Calculated properties

* Ga$_3$PdBa in I4mm: PBEsol calculated energy gap 0.00 eV
* Ru$_5$Ta in P4/mmm: PBEsol calculated energy gap 0.00 eV
* GaAgZnSe$_2$S in P1: LDA calculated energy gap 0.19 eV
* Be2CuGaS4 in I-42m: r²SCAN+D4 calculated energy gap 2.49 eV
* Pb$_3$Sn$_2$Si$_3$ in Amm2: PBEsol calculated energy gap 0.00 eV
* AlZrGe in P-62m: HSE06 calculated energy gap 0.00 eV
* Ba3SrTa2O9 in P-3m1: DD-r²SCANH calculated energy gap 6.02 eV
* HfPt2O6 in P-31m: r²SCANh calculated energy gap 2.90 eV
* InAu$_2$Ta$_2$ in I4/mmm: HSE06 calculated energy gap 0.00 eV
* Ni$_4$PdCo in P3m1, +2.4% axial strain in the [11-20] direction: HISS (remark: doubtful: the cell isn't fully relaxed) calculated energy gap 0.00 eV
* chalcopyrite MgSiAs2 in I-42d, -3% biaxial strain in the (001) plane: r²SCAN+D3(BJ) calculated energy gap 1.79 eV [measured: unstrained MgSiAs2 (I-42d): band gap 1.83 eV]
* Sn$_2$AlLa in P-3m1: r²SCAN calculated energy gap 0.00 eV
* SrAg2Se2 in P-3m1: HSE12s calculated energy gap 1.61 eV
* ordered Si$_{0.5}$Sn$_{0.25}$Ge$_{0.25}$ in Cc: HSEsol calculated energy gap 0.88 eV
* CdKAs in P4/nmm: HSE06 calculated energy gap 0.95 eV
* InBrCl2 in P1: r²SCAN+D3(BJ) calculated energy gap 3.59 eV
* In4GaP2Sb3 in R3m, +1% biaxial strain in the (0001) plane: HSE06 calculated energy gap 0.00 eV
* CrKO$_2$ in Cmcm: DD-r²SCANH calculated energy gap 5.48 eV
* Ba$_3$P$_2$O$_8$ in R-3m, under +2.25% shear between [1-100] and [11-20]: HSE06 calculated energy gap 7.03 eV
* Ni$_2$Sc$_2$Si in Immm, (001) in-plane biaxial strain of -1.5%: HSE12s calculated energy gap 0.00 eV
* MgHg$_2$PbTe$_4$ in I-4, in the CdHg$_2$MgTe$_4$ lattice: DD-RSH-CAM+SOC calculated energy gap 1.28 eV
* K2GaInO4 in P2/m: GW (G₀W₀@HSE06) calculated energy gap 4.75 eV
* BiAgCu in P6$_3$mc: WC calculated energy gap 0.00 eV
* TaNb$_2$ in C2/m, uniaxial ε_[100] = +1.5%, ε$_⊥$ = 0: r²SCAN calculated energy gap 0.00 eV